Computed values

Crystal	Symmetry	System	measured	Theory	Remark	Result
ordered Mg$_{0.5}$Zn$_{0.5}$SiO$_3$	R3	-	-	hybrid DFT (HSE06)	-	theoretical smallest direct gap 6.803 eV
L10-ordered MnGa	-	-	-	DFT-LDA	-	density of states within about 0.2 eV of the Fermi level 0.513 states/eV per atom; mean Fermi velocity 4.849 10⁵ m/s; spin polarisation near the Fermi level -29.42 %; largest spin moment on one atom 2.462 μB
trigonal Se	P3$_2$21	-	volume 27.10 Å³/atom (diffraction)	DFT-LDA	doubtful: it relaxed to a cell whose proportions differ from the given one's by over 8%	volume 24.0 Å³/atom
CuIn	P3m1	-	-	MACE-MPA-0 (machine-learned potential)	-	energy of formation 0.20 eV/atom
Nd$_2$ZnTiO$_6$	P4/mmm	-	-	rigid-ion Morse (force field)	-	bulk modulus 150 GPa
B2 MgPd	-	-	-	DFT (PBEsol)	without LO-TO splitting	top optical phonon 248 cm-1
ZrNbO$_4$	P$\bar{4}$m2	-	-	MACE-MPA-0 (machine-learned potential)	-	elastic constant C11 314.8 GPa; elastic constant C12 225.0 GPa; elastic constant C13 83.54 GPa; elastic constant C33 280.5 GPa; elastic constant C44 -36.10 GPa
MgCd2Cu2HgO6	Cm	-	-	DFT (PBEsol)	-	density 6.804 g/cm³; mean distance to the nearest neighbour 2.034 Å; lattice constant a 12.74 Å; lattice constant b 3.474 Å; lattice constant c 7.651 Å; β of the conventional cell 104.0 °
Mo$_2$Ru$_3$Co	Cm	+2.4% axial strain along [010] at fixed cross-section	-	DFT (PBE)	-	density of states within about 0.2 eV of the Fermi level 1.087 states/eV per atom; energy relative to the unstrained cell 9.859 meV/atom; uniaxial stress, positive in tension 9.382 GPa
hcp Ag	P6$_3$/mmc	-	-	PET-OMat-S (machine-learned potential)	-	lowest optical phonon at the zone centre (negative if imaginary) 65.95 cm⁻¹
ordered Zr$_{0.25}$Ti$_{0.75}$O$_2$	C2/m	+2% equibiaxial strain in (001), other strain components zero	-	GFN1-xTB (tight binding)	-	energy relative to the unstrained cell 8.029 meV/atom; mean in-plane stress, positive in tension 6.361 GPa
B2 CoAl	-	-	-	DFT (PBEsol)	-	density of states within about 0.2 eV of the Fermi level 0.417 states/eV per atom; mean Fermi velocity 3.270 10⁵ m/s
CrWCN	R3m	-	-	DFT (PBE)	-	energy of formation -0.08 eV/atom
ScBiAl$_2$O$_6$	R3	[1$\bar{1}$00] axis strained uniaxially by +1.6%	-	PET-MAD-S 1.6+D3(BJ) (machine-learned potential)	-	energy relative to the unstrained cell 2.381 meV/atom; uniaxial stress, positive in tension 4.581 GPa
AgInCuSn	Pm	[001] axis strained uniaxially by -3%	-	DFT (PBEsol)	-	density of states within about 0.2 eV of the Fermi level 0.344 states/eV per atom; energy relative to the unstrained cell 2.668 meV/atom; uniaxial stress, positive in tension -1.240 GPa
CdBe$_4$S$_3$Se$_2$	R3m	-	-	r²SCAN+D4	-	theoretical smallest direct gap 2.541 eV
As	Pm-3m	-	As (R-3m): volume 21.52 Å³/atom (299 K, diffraction)	rSCAN	-	volume 19.8 Å³/atom
ordered Zn$_{0.5}$Cd$_{0.5}$Se	P4mm	at the lattice parameters of SnCdSe$_2$	-	rev-vdW-DF2	-	density of states within about 0.2 eV of the Fermi level 0.426 states/eV per atom; mean Fermi velocity 4.438 10⁵ m/s
ordered InP$_{0.5}$Sb$_{0.5}$	R3m	(0001) plane strained biaxially by +2%	-	DFT (PBE)	-	lattice constant a 4.538 Å; lattice constant c 21.68 Å; density 4.926 g/cm³; mean distance to the nearest neighbour 2.677 Å; shortest distance from Sb to its first shell of neighbours 2.822 Å; longest distance from Sb to its first shell of neighbours 2.869 Å
Ta$_2$NbC$_3$	Immm	-3.6% axial strain along [100] at fixed cross-section	-	DFT (PBEsol)	-	density of states within about 0.2 eV of the Fermi level 0.301 states/eV per atom; energy relative to the unstrained cell 29.87 meV/atom; uniaxial stress, positive in tension -25.09 GPa
Au$_2$InSb	P4/mmm	-	-	DFT (PBE)	-	theoretical band gap 0.00 eV
Hf2W	Cmmm	+1.2% uniaxial strain along [010]	-	PET-MAD-S 1.6 (machine-learned potential)	-	volume 19.8 Å³/atom
HfZrTiGeO$_8$	I$\bar{4}$	(001) plane strained biaxially by +1%	-	PET-OMAD-S (machine-learned potential)	-	energy relative to the unstrained cell 2.985 meV/atom; mean in-plane stress, positive in tension 4.544 GPa
Rb$_5$CuSe$_3$	P$\bar{6}$2m	(11$\bar{2}$0) plane strained biaxially by +2%	-	DFT (PBE)	-	mean electron mass 0.22 m_e
ordered AlP$_{0.5}$As$_{0.5}$	P$\bar{4}$m2	-	-	DFT-LDA	-	bulk modulus 83 GPa
SrGeTi$_2$O$_6$	P4mm	-	-	DFT (PBEsol)	-	energy of formation -2.78 eV/atom
ordered Li$_4$Si$_{0.5}$Ge$_{0.5}$O$_4$	Amm2	[010] axis strained uniaxially by +1%	-	PBE+D3	-	hole mass (harmonic mean over directions) 2.748 m_e
Bi$_2$Se$_2$Te	-	sheet, -1.5% equibiaxial in-plane strain	-	PBE+D3(BJ)	-	energy relative to the unstrained cell 3.625 meV/atom; mean in-plane stress, positive in tension -1.294 N/m
GeSi5N8	Pm	-0.75% uniaxial strain along [001]	-	GFN1-xTB (tight binding)	-	energy relative to the unstrained cell 0.449 meV/atom; uniaxial stress, positive in tension -1.637 GPa
M-YTaO4	C2/c	-	-	PW91	doubtful: it includes the strain energy of another functional's geometry	energy relative to the P-4m2 structure -218.1 meV/atom
Pb$_2$SnCd$_2$Se$_5$	R3m	-	-	DFT (PBEsol)	-	density 7.556 g/cm³; mean distance to the nearest neighbour 2.897 Å; lattice constant a 4.167 Å; lattice constant c 50.55 Å; mean distance from the Se site to its 6 nearest neighbours 2.940 Å
ZrTi$_2$SnS$_8$	C2/m	[100] axis strained uniaxially by +3%	-	PBE+D3(BJ)	-	lattice constant a 24.01 Å; lattice constant b 3.513 Å; lattice constant c 6.095 Å; density 3.760 g/cm³; mean distance to the nearest neighbour 2.490 Å; shortest distance from Zr to its first shell of neighbours 2.533 Å